First-principles data

Compound & Space group & System & Method & Average volume per atom [A^3/atom] & observed \\
\hline
trigonal Ag3NiBa2Si2 & P3m1 & at a pressure of 2 GPa & r²SCAN & 23.1 & - \\
monoclinic Y4AsSb2Se & P2/m & - & r2SCAN+SOC & 27.0 & - \\
L12 Al3Ti & - & biaxially strained by -1.5% in the (001) plane & WC & 15.1 & - \\
triclinic C12H4N2O2 & P-1 & - & HSE06+D3 & 11.4 & - \\
trigonal WZrCaO6 & P312 & - & HSE06 & 13.6 & - \\
monoclinic H4CdO2F2 & C2/m & - & vdW-DF & 10.6 & - \\
orthorhombic Ni3Pd2Co2 & Imm2 & - & PET-OMat-S (machine-learned potential) & 12.2 & - \\
cubic TlIrNbLi & F-43m & - & r²SCAN & 16.2 & - \\
orthorhombic TaSe5 & Cmcm & biaxially strained by +1% in the (100) plane & HSE06+D3(BJ) & 23.4 & - \\
rhombohedral Pb3SnO6 & R3 & - & optPBE-vdW & 17.2 & - \\
orthorhombic ZnCu2GeTe4 & Ama2 & under uniaxial strain of +1.5% in the [010] direction & PBEsol & 26.8 & - \\
monoclinic NbW2ZrC4 & C2/m & - & vdW-DF2 & 11.9 & - \\
trigonal MoZrSi2C4 & P3m1 & P3m1 ordered phase, 40% dissimilar pairs & PBEsol & 12.3 & - \\
WTiNb2O8 & Cm & - & PBEsol & 12.6 & - \\
rhombohedral CTe2 & R-3c & at a pressure of 1 GPa & BEEF-vdW & 34.7 & - \\
antifluorite Mg2C & - & under uniaxial strain of -2% in the [111] direction & HSE06 & 13.1 & - \\
romarchite (SnO) & - & under uniaxial strain of -2.4% in the [110] direction & LDA & 16.4 & unstrained SnO (P4/nmm): volume = 17.46 Å³/atom (diffraction) \\
cubic SnAlNb6C2 & Fm-3m & - & r²SCAN & 16.1 & - \\
NaNCO & R3m & at 8 GPa & LDA & 11.0 & NaNCO (R3m) at ambient pressure: volume = 13.93 Å³/atom (diffraction) \\
cubic Hf3N4 & I-43d & -2.4% uniaxial strain along [111] & HSE06 & 10.6 & unstrained Hf3N4 (I-43d): volume = 10.75 Å³/atom (diffraction) \\
keatite (SiO2) & - & under uniaxial strain of -4.5% in the [110] direction & PBEsol & 14.4 & unstrained SiO2 (P43212): volume = 13.22 Å³/atom (293 K, diffraction) \\
triclinic SnAg2SiTe4 & P1 & under uniaxial strain of +1.5% in the [010] direction & PBEsol & 30.0 & - \\
trigonal GeS2 & P3_121 & - & WC & 22.7 & GeS2 (I-42d): volume = 22.88 Å³/atom (diffraction) \\
tetragonal CuMo2Ti & P4mm & - & PBEsol & 14.5 & - \\